Task: estimate the DD-RSH-CAM+SOC result for Mg4ZnS5 (R3m) (on the lattice of Mg4ZnSe5).
Answer: calculated bandgap 4.12 eV

Q: What does DD-RSH-CAM give for orthorhombic antimony(III) fluoride (No. 40) (external pressure of 1.5 GPa) (remark: doubtful: the step to a band edge, which was taken from another method's bands, may not hold here)?
A: The calculated bandgap is 7.38 eV.
Experimentally, SbF3 (Ama2) at ambient pressure has an optical gap of 4.3 eV (UV-vis-NIR absorption edge).

Task: estimate the DSH result for InGaSTe (Pm) (+2% biaxial strain in the (001) plane, other dimensions held).
Answer: calculated bandgap 1.61 eV

Q: What does rev-vdW-DF2 give for tetragonal In$_4$TaHf (No. 123) (-1% (001) biaxial strain)?
A: The calculated bandgap is 0.00 eV.

Q: What does DFT (PBEsol) give for SrAlInSnO6 (R3) (+1% biaxial strain in the (11-20) plane)?
A: The calculated bandgap is 2.83 eV.

Task: estimate the TASK result for MgZnPt2O6 (R3).
Answer: calculated bandgap 1.52 eV

Q: What does MS-B86bl give for tetragonal ZrCuP$_2$ (No. 129)?
A: The calculated bandgap is 0.00 eV.

Task: estimate the DFT (r2SCAN) result for monoclinic InTlCs$_2$Br$_4$ (No. 10).
Answer: calculated bandgap 2.94 eV

Task: estimate the r²SCAN+rVV10 result for Mo2SSe3 (C2/m) (on the lattice of Zr2SSe3).
Answer: calculated bandgap 0.00 eV

Task: estimate the PBEsol+DMFT result for Cu3Au-type Pt$_3$V (-2% [111] uniaxial strain).
Answer: calculated bandgap 0.00 eV

Task: estimate the hybrid DFT (HSE06) result for GaAl3N4 (Cm) (-1.5% biaxial strain in the (001) plane).
Answer: calculated bandgap 5.05 eV
In the lab, GaAl3N4 (alloy, P63mc) shows a band gap of 5.2 eV (film, doped, 295 K, photoluminescence).

Task: estimate the HLE16 result for Sr2YAgTe4 (P2/m).
Answer: calculated bandgap 1.24 eV

Q: What does hybrid DFT (HSE06) give for orthorhombic Al$_2$GaP$_3$ (No. 21)?
A: The calculated bandgap is 2.30 eV.

Q: What does HISS+SOC give for rhombohedral Au$_6$As$_2$O$_6$SeS (No. 146)?
A: The calculated bandgap is 2.38 eV.

Task: estimate the WC result for orthorhombic WTa$_3$ (No. 71).
Answer: calculated bandgap 0.00 eV

Task: estimate the DFT-LDA result for Ga3Al2N4As (Cm).
Answer: calculated bandgap 0.00 eV

Q: What does LAK give for bcc molybdenum (-1.5% [001] uniaxial strain)?
A: The calculated bandgap is 0.00 eV.
Experimentally, unstrained Mo (Im-3m) has a band gap of 0 eV (a metal, no gap).

Q: What does AM05 give for W3Zn2CdIn6 (Fmmm) (on the lattice of W3Zn2CdAl6)?
A: The calculated bandgap is 0.00 eV.

Q: What does HISS give for rhombohedral vanadium sesquisulfide (No. 167) (external pressure of 4 GPa)?
A: The calculated bandgap is 0.00 eV.

Task: estimate the hybrid DFT (HSE06) result for tetragonal Cu$_3$IrMg$_4$ (No. 123).
Answer: calculated bandgap 0.00 eV

Task: estimate the GW (G0W0@r²SCAN) result for orthorhombic GaAl$_4$Sb$_4$As (No. 44).
Answer: calculated bandgap 1.48 eV

Q: What does AM05 give for tetragonal InTlSeI$_6$ (No. 82)?
A: The calculated bandgap is 1.16 eV.

Q: What does HSEsol give for trigonal In$_3$Al$_3$P$_4$As$_2$ (No. 156)?
A: The calculated bandgap is 1.49 eV.

Task: estimate the hybrid DFT (HSE06) result for Y3PdLi2 (P4/mmm).
Answer: calculated bandgap 0.00 eV

Q: What does HISS give for cubic Ag$_7$Pd (No. 225)?
A: The calculated bandgap is 0.00 eV.

Q: What does B1WC give for rhombohedral PdSr$_2$Se (No. 166)?
A: The calculated bandgap is 1.22 eV.

Q: What does DD-RSH-CAM give for zinc metagermanate ilmenite (with the lattice vectors of ZnTiO$_3$)?
A: The calculated bandgap is 5.46 eV.

Q: What does QSGW give for tetragonal beryllium dihydride (No. 122) (-2.4% [100] uniaxial strain)?
A: The calculated bandgap is 8.18 eV.

Q: What does hybrid DFT (HSE06) give for Sr3ZnIn2 (P4/mmm)?
A: The calculated bandgap is 0.00 eV.

Q: What does hybrid DFT (HSE06) give for hexagonal Pt$_5$Cr (No. 189) (remark: not the ground state)?
A: The calculated bandgap is 0.00 eV.

Task: estimate the hybrid DFT (HSE06) result for tetragonal CuZr$_3$Mg$_2$ (No. 123).
Answer: calculated bandgap 0.00 eV

Task: estimate the hybrid DFT (HSE06) result for SrPb2S3 (P-3m1).
Answer: calculated bandgap 1.79 eV